{"compound": "Ag2GeHgS2Te2", "space_group": "C2, no. 5", "system": "-3% strain applied along the [010] axis", "method": "DFT-r2SCAN", "cell length a [Å]": 13.56, "unit-cell edge length b [Å]": 5.795, "lattice constant c [Å]": 6.035, "mass per unit volume [g/cm3]": 6.226, "average nearest-neighbor distance [Å]": 2.459, "min. Te–1NN distance [Å]": 2.613}
{"compound": "Cd3Hg2Se5", "space_group": "I-4m2", "method": "DFT-r2SCAN", "cell length a [Å]": 4.356, "lattice constant c [Å]": 30.70, "mass per unit volume [g/cm3]": 6.461, "average nearest-neighbor distance [Å]": 2.662, "min. Hg–1NN distance [Å]": 2.674, "first-shell Hg bond distance (max.) [Å]": 2.677}
{"compound": "Cs2SeF2Cl4", "space_group": "I4/mmm", "system": "+0.75% uniaxial strain along [110]", "method": "DFT-r2SCAN", "cell length a [Å]": 7.145, "lattice constant c [Å]": 10.28, "mass per unit volume [g/cm3]": 3.319, "average nearest-neighbor distance [Å]": 2.521, "min. Se–1NN distance [Å]": 1.915, "first-shell Se bond distance (max.) [Å]": 1.915}
{"compound": "Al2MoPt", "space_group": "P4/mmm, no. 123", "system": "-2% (001) biaxial strain", "method": "DFT-r2SCAN", "cell length a [Å]": 4.084, "lattice constant c [Å]": 3.481, "mass per unit volume [g/cm3]": 9.870, "average nearest-neighbor distance [Å]": 2.683, "min. Pt–1NN distance [Å]": 2.683, "first-shell Pt bond distance (max.) [Å]": 3.481}
{"compound": "B2 CoGa", "method": "DFT-r2SCAN", "cell length a [Å]": 2.844, "mass per unit volume [g/cm3]": 9.287, "average nearest-neighbor distance [Å]": 2.463, "min. Ga–1NN distance [Å]": 2.463, "first-shell Ga bond distance (max.) [Å]": 2.463, "experiment": "a = 2.88 Å (CsCl type)"}
{"compound": "sulfuric acid", "space_group": "C2/c, no. 15", "system": "under 3 GPa", "method": "r2SCAN+D3(BJ)", "remark": "doubtful", "cell length a [Å]": 8.037, "lattice constant c [Å]": 8.266, "volume change [%]": -11.61, "experiment": "H2SO4 (C2/c): a = 8.181, b = 4.696, c = 8.563 Å (113 K, diffraction, on the paper's own axes)"}
{"compound": "AgAl3As2Te2", "space_group": "P-4m2, no. 115", "method": "DFT-r2SCAN", "cell length a [Å]": 4.140, "lattice constant c [Å]": 12.41, "mass per unit volume [g/cm3]": 4.635, "average nearest-neighbor distance [Å]": 2.555, "min. Ag–1NN distance [Å]": 2.774, "first-shell Ag bond distance (max.) [Å]": 2.774}
{"compound": "C54 titanium digermanide", "space_group": "Fddd, no. 70", "system": "+1% (100) biaxial strain", "method": "DFT-r2SCAN", "cell length a [Å]": 5.022, "unit-cell edge length b [Å]": 8.711, "lattice constant c [Å]": 8.819, "mass per unit volume [g/cm3]": 6.650, "average nearest-neighbor distance [Å]": 2.635, "min. Ti–1NN distance [Å]": 2.635, "experiment": "TiGe2 (Fddd): a = 8.611, b = 5.031, c = 8.789 Å (powder XRD, on the paper's own axes); unstrained TiGe2 (TiSi2 type, Fddd): density 6.69 g/cm³ (X-ray)"}
{"compound": "Li2NaTaS4", "space_group": "P-42m", "system": "+4.5% biaxial strain in the (001) plane", "method": "DFT-r2SCAN", "cell length a [Å]": 6.358, "lattice constant c [Å]": 6.833, "mass per unit volume [g/cm3]": 2.080, "average nearest-neighbor distance [Å]": 2.431, "min. Li–1NN distance [Å]": 2.602, "first-shell Li bond distance (max.) [Å]": 2.602}
{"compound": "rubidium niobate", "space_group": "R3m, no. 160", "method": "DFT-r2SCAN", "cell length a [Å]": 5.779, "lattice constant c [Å]": 7.116, "mass per unit volume [g/cm3]": 5.479, "average nearest-neighbor distance [Å]": 2.068, "average bond length from Rb to its 12 closest atoms [Å]": 2.897}
{"compound": "zinc telluride", "space_group": "P6422, no. 181", "system": "+2.25% strain applied along the [0001] axis", "method": "DFT-HSE06", "cell length a [Å]": 4.284, "lattice constant c [Å]": 9.949, "mass per unit volume [g/cm3]": 6.081, "average nearest-neighbor distance [Å]": 2.709, "min. Zn–1NN distance [Å]": 2.709, "first-shell Zn bond distance (max.) [Å]": 2.709, "experiment": "unstrained ZnTe (F-43m): density 5.72 g/cm³"}
{"compound": "PSbSi2TaV", "space_group": "P4mm, no. 99", "method": "DFT-r2SCAN", "cell length a [Å]": 3.475, "lattice constant c [Å]": 7.848, "mass per unit volume [g/cm3]": 7.721, "average nearest-neighbor distance [Å]": 2.571, "average bond length from Sb to its 4 closest atoms [Å]": 2.760, "average bond length from P to its 4 closest atoms [Å]": 2.624}
{"compound": "C15 Laves phase TaV2", "method": "DFT-r2SCAN", "cell length a [Å]": 7.101, "mass per unit volume [g/cm3]": 10.49, "average nearest-neighbor distance [Å]": 2.655, "min. V–1NN distance [Å]": 2.510, "first-shell V bond distance (max.) [Å]": 2.510, "experiment": "a = 7.16 Å (diffraction)"}
{"compound": "Cu2InLaO4", "space_group": "P-3m1, no. 164", "system": "+1.5% (0001) biaxial strain", "method": "DFT-HSE06", "cell length a [Å]": 3.650, "lattice constant c [Å]": 11.32, "mass per unit volume [g/cm3]": 5.653, "average nearest-neighbor distance [Å]": 1.947, "min. Cu–1NN distance [Å]": 1.812, "first-shell Cu bond distance (max.) [Å]": 1.822}
{"compound": "CaLaPtRh", "space_group": "Amm2, no. 38", "method": "DFT-r2SCAN", "cell length a [Å]": 4.214, "unit-cell edge length b [Å]": 3.982, "lattice constant c [Å]": 11.10, "mass per unit volume [g/cm3]": 8.508, "average nearest-neighbor distance [Å]": 2.876, "average bond length from Pt to its 9 closest atoms [Å]": 2.985}
{"compound": "NbPt2S6Se2Ta", "space_group": "Cm, no. 8", "system": "-4.5% (001) biaxial strain", "method": "rVV10", "cell length a [Å]": 10.96, "unit-cell edge length b [Å]": 6.750, "lattice constant c [Å]": 8.301, "mass per unit volume [g/cm3]": 7.324, "average nearest-neighbor distance [Å]": 2.444, "min. Nb–1NN distance [Å]": 2.385}